crystal & space group & method & V/N [Å^3/atom] & measured \\
\hline
TlSe & Fm-3m & r2SCAN & 27 & TlSe (I4/mcm): volume = 28.02 Å³/atom (diffraction) \\
La3AlCl3 & Pm-3m, No. 221 & r2SCAN+rVV10 & 31 & - \\